First-principles data

Formula  Space group  System  Method  Remark  Result  experiment
Ti4GaN2  P6_3/mmc  -  r2SCAN meta-GGA  -  ρ_calc 5.41 g/cm³; atomization energy per atom 5.81 eV atom⁻¹; DOS at the Fermi level 0.737 per eV per atom  -
GeS2  P6_3mc  -  an optimally tuned hybrid (PBE-based)  -  tuned percentage of short-range HF exchange 20.1 %; spread of the Wannier function used for tuning 2.37 Å²  -
NdCoGe  P4/nmm  -  r2SCAN meta-GGA  -  V/N 20.1 A^3/atom  volume 19.38 Å³/atom (diffraction)
inverse trirutile Cr2TeO6  -  -  PBEsol, quasi-harmonic to first order  -  PBEsol coefficient of linear thermal expansion (CLTE) at 300 K, averaged over the three axes 5.1 ppm/K; average linear thermal expansion coefficient from 300 to 1000 K calculated with PBEsol 6.8 ppm/K; Grüneisen γ (PBEsol, 300 K) 1.085; PBEsol temperature derivative of pressure at constant volume at 300 K 3.15 MPa/K  linear thermal expansion coefficient 4.79 10⁻⁶/K (powder, 295 to 973 K, high-temperature X-ray diffraction in vacuum)
Nb2SnC MAX phase  -  -  the Boltzmann equation for a metal (on r²SCAN's electron-phonon coupling, with PBEsol's spin-orbit correction)  -  electron λ_mfp (300 K, r2SCAN, any SOC correction applied) 6.8 nm; resistivity due to electron-phonon scattering at 300 K 18.06 μΩ cm; r2SCAN resistivity of a square wire of width 8 nm at 300 K, including any spin-orbit correction 23.7 μΩ cm; r2SCAN Drude scattering time τ of electrons at 300 K, including any SOC correction 9.2 fs; r2SCAN electrical resistivity anisotropy ratio (max/min, including any SOC correction) 2.24; r2SCAN electron-phonon resistivity at 300 K in the lowest-resistivity direction, including any SOC correction 14.73 μΩ cm  resistivity 58 μΩ cm (300 K)
Y6Al3O  Cmc2_1  -  r2SCAN meta-GGA  -  bulk modulus B_0 59 GPa  -
AgCd5  Cm  -  anisotropic Eliashberg theory in PBEsol  -  critical temperature within the anisotropic Migdal–Eliashberg formalism 0.0 K  -
γ-Si3N4  Fd-3m  -  HSE06 hybrid DFT  -  phonon thermal conductivity along a at 300 K from the BTE with HSE06 force constants 135.34 W/mK; κ_ph,b (300 K, HSE06 BTE) 135.34 W/mK; c-axis lattice thermal conductivity at 300 K from the Boltzmann transport equation with HSE06 135.34 W/mK; HSE06 BTE mean free path Λ_50 at 50% thermal conductivity accumulation at 300 K 272.6 nm; isotropic average of κ_l at 300 K in the absence of isotopic disorder (HSE06 Boltzmann transport calculation) 139.30 W/mK; four-phonon scattering rate normalized to the total rate for heat-carrying phonons at 300 K (BTE at the HSE06 level) 1.4 %  Si3N4 (P63/m): thermal conductivity 69 W/(m K) (in the basal plane, 300 K); Si3N4 (β, P63/m): thermal conductivity 180 W/(m K) (along c, individual grain in sintered ceramic, thermoreflectance microscopy)
La2SI2  R-3m  -  r²SCAN, from the optical spectrum  -  Drude plasma frequency 1.59 eV  -
K2SnBi  Pbcm  -  r2SCAN meta-GGA  -  ρ_calc 4.51 g/cm³; energy above the lowest-energy combination of other phases -15 meV atom⁻¹; atomization energy per atom 2.26 eV atom⁻¹; DOS at the Fermi level 0.18 per eV per atom  -
TlHfTe2(10-13) slab  P-3m1  -  r²SCAN+rVV10  -  specific surface energy 0.48 J/m2  -
Hg3BeTe4  I-42m  temperature: 300  r2SCAN meta-GGA  -  lattice thermal conductivity along [001] at 300 K obtained by solving the BTE with r2SCAN force constants 0.77 W/mK  -
Cs3ErF6  C2/m  -  r²SCAN+rVV10  4f moments left out  net spin moment 0.00 Bohr magnetons per atom  -
RbLuMgS3  Cmcm  -  r2SCAN meta-GGA  with a line 95% as strong at 151 cm⁻¹  position of the strongest IR band 186 1/cm  -
ZrMn6GaSn5  P-6m2  -  r²SCAN+DMFT at 600 K with a fixed double counting  -  light transmittance τ_v (metal film, thickness 10 nm, DMFT) 20 %; paramagnetic gap from the DMFT optics calculation 0.0 eV; DMFT optical spectral weight below 0.5 eV relative to band theory 64 %; optical absorption coefficient α at λ = 5000 nm (DMFT) 20.2 per μm; 5000 nm optical reflectivity within DMFT 78 %; solar absorptance α_s of a planar surface (DMFT) 43.5 %  -
Sc7V9O24  P1  -  r²SCAN+U with independent particles and r²SCAN+U's gap, where absorption reaches 1 per μm  by direct transitions alone, 0.17 eV above the indirect gap  threshold energy hν for an absorption coefficient of 1 per micron 1.21 eV  -